Simulation summary

Al2CaO4 (space group P21/m), +1.6% biaxial strain in the (001) plane by rigid-ion Morse (force field) (remark: without LO-TO splitting) => highest zone-center phonon 820 cm-1
Pd6WMg (space group P4/mmm) by SG4 => formation energy -0.32 eV/atom
Co4Pd3Pt (space group I4/mmm) by r²SCAN => calculated band gap 0.00 eV
CrB-type ScSi, -2% uniaxial strain along [010] by r²SCAN (remark: without LO-TO splitting) => highest zone-center phonon 403 cm-1
Ni3ZnY2 (space group R-3m) by TM => formation energy -0.35 eV/atom
ZnPtBa2 (space group Amm2) by r²SCAN => calculated band gap 0.00 eV
Mg2Al2Te4Se (space group P-3m1), -1% uniaxial strain along [1-100] by vdW-DF2 (remark: without LO-TO splitting) => highest zone-center phonon 370 cm-1
ordered Ba1.5Sr0.5GeSe4 (space group Pm) by WC => calculated smallest direct gap 1.154 eV
AlCuPt2 (space group Pmmm) by HSE06 (remark: doubtful) => mean Fermi velocity 11.16 10⁵ m/s
MoV4 (space group R-3m), at 4 GPa by r2SCAN+SOC => calculated band gap 0.00 eV
YAgP (space group P-6m2) by HISS => density of states within about 0.2 eV of the Fermi level 0.401 states/eV per atom, mean Fermi velocity 5.325 10⁵ m/s, shear modulus (Hill average) 37.69 GPa, Young's modulus (Hill average) 100.5 GPa, elastic constant C11 171.3 GPa, elastic constant C12 133.1 GPa
Ca4H6BrCl (space group C2/m), +1.5% biaxial strain in the (010) plane by r2SCAN+D3(BJ) => static dielectric constant 13.2
ordered IrIn0.5Ga0.5 (space group P4/mmm) by r²SCAN => volume 15.3 Å³/atom
AgPtPdS3 (space group C2/m) by HSE06 => density 7.379 g/cm³, mean distance to the nearest neighbour 2.403 Å, lattice constant a 12.15 Å, lattice constant b 7.020 Å, lattice constant c 5.336 Å, β of the conventional cell 91.92 °
GaY4As5 (space group Imm2) by HISS+SOC => calculated band gap 2.06 eV
Hf4BN3 (space group Pm-3m) by r2SCAN+SOC => volume 12.1 Å³/atom
AuNa2Cl (space group Fm-3m) by EV93 => hole mass (harmonic mean over directions) 0.552 m_e
ZnLi2GeTe4 (space group I-4) by HSE06 => volume 29.9 Å³/atom
ordered Cd0.5Hg0.25Mg0.25Te (space group Pmm2) by GGA-PBEsol => transverse speed of sound in a polycrystal 1.513 km/s, elastic Debye temperature 156.2 K
Fe6AlGe (space group P4/mmm) by GGA-PBEsol => bulk modulus 200 GPa
Ru2TbB2 (space group I4/mmm) by r²SCAN => magnetic moment 1.24 μB/atom
SnHfO4 (space group Pnc2) by HSE06 (remark: doubtful: it includes the strain energy of another functional's geometry) => energy of mixing from SnO2 and HfO2 in the Pbcn structure 14.57 meV/atom
ZnO (space group F-43m), +4.5% uniaxial strain along [001] by r²SCAN => energy relative to the unstrained cell 4.734 meV/atom, uniaxial stress, positive in tension 2.999 GPa
HgAgPSe4 (space group Pc) by LDA (remark: doubtful: it includes the strain energy of another functional's geometry) => formation energy -0.09 eV/atom
HfGe (space group Pnma) by HSE06 => calculated band gap 0.00 eV [experimental value: band gap = 0 eV (metallic, no gap)]
PdNb2Ti3 (space group P4/mmm) by GGA-PBEsol => elastic constant C33 218.2 GPa, elastic constant C44 51.74 GPa, Drude plasma energy (mean over directions) 4.811 eV, Drude plasma energy (in the basal plane) 5.538 eV, Drude plasma energy (along c) 2.846 eV, resistivity times mean free path, ρλ (mean over directions) 7.654 10⁻¹⁶ Ω m²
Hg6S3Se2Te (space group P-4m2) by HSE06 => calculated band gap 0.00 eV
211 MAX phase AlHf2C by r2SCAN+SOC => volume 16.5 Å³/atom
SrPt3Ga2 (space group P6/mmm) by SCAN => formation energy -1.02 eV/atom
ordered MoS0.5Se1.25Te0.25 (space group P3m1), on the lattice of Ti4S2Se5Te by HSE06 => density of states within about 0.4 eV of the Fermi level 0.375 states/eV per atom
InIr3 (space group Pm-3m), on the lattice of Pt3In by optB86b-vdW (remark: without LO-TO splitting) => highest zone-center phonon 180 cm-1
ordered Ru2NiAl0.5Ga2.5 (space group I4mm) by PET-OMat-S (machine-learned potential) => volume 13.4 Å³/atom